Computed values

* MnAl4C2 (C2/m): r2SCAN density 3.14 g cm⁻³, energy relative to the most stable decomposition products 185 meV per atom, cohesive energy 4.75 eV per atom, DOS at E_F 0.17 per eV per atom
* PbGe4Te5 (R3m): r²SCAN+rVV10 density 6.62 g cm⁻³, energy relative to the most stable decomposition products 40 meV per atom, cohesive energy 3.28 eV per atom
* AlSi2ON3 (P63/m): DD-r²SCANH calculated band-gap energy 5.98 eV; vs observed: band gap 6.2 eV (beta-sialon, ceramic)
* Hf2Au3 (I4/mmm): G₀W₀@r²SCAN G0W0 electron lifetime at 2 eV 4.1 fs, λ_IMFP of electrons at an energy of 2 eV (G0W0) 1.7 nm, λ_IMFP of electrons at an energy of 5 eV (G0W0) 0.6 nm, τ_h at 2 eV (G₀W₀) 4.1 fs, inelastic mean free path (IMFP) of 2 eV holes from G₀W₀ 2.3 nm
* Zr2Al5Si (P21/m), (001) surface: r2SCAN E_surf 1.57 J/m²
* ScGe2SbTe6 (R3), temperature: 300: Boltzmann equation in PET-MAD, on a structure that the potential relaxed and DFT didn't average κ_L at 300 K (MLIP, BTE) 3.18 W/m-K, highest principal lattice thermal conductivity at 300 K from the Peierls–Boltzmann equation with a machine-learned force field 4.44 W/m-K, smallest eigenvalue of κ_lat (ML potential, phonon BTE, T = 300 K) 0.66 W/m-K, κ_L anisotropy (max/min) at 300 K from the phonon BTE with an ML potential 6.77, direction-averaged LTC in the isotopically pure limit at 300 K (MLP-based phonon BTE) 3.23 W/m-K, avg. phonon linewidth/frequency (300 K, BTE, ML potential) 1.30 %
* BaCuSbH (P4/nmm): r²SCAN+rVV10 net spin moment 0.00 μB/atom
* KAuO2 (Pmmm): r2SCAN E_f -0.91 eV per atom
* KGaSe2 (C2/c): revTPSS calculated band-gap energy 2.08 eV
* Li2SiP2 (Fdd2), (111) surface plane: r2SCAN E_surf 0.77 J/m²
* TlErSe2 (R-3m): PBEsol, with the gap widened to HSE06's (remark: 4f levels left out) ion-clamped dielectric constant (E_g increased to the HSE06 value) 7.6, ε_static (E_g widened to the HSE06 value) 25.4
* CsCu3O2 (P-3m1): HSE06 net spin moment 0.00 μB/atom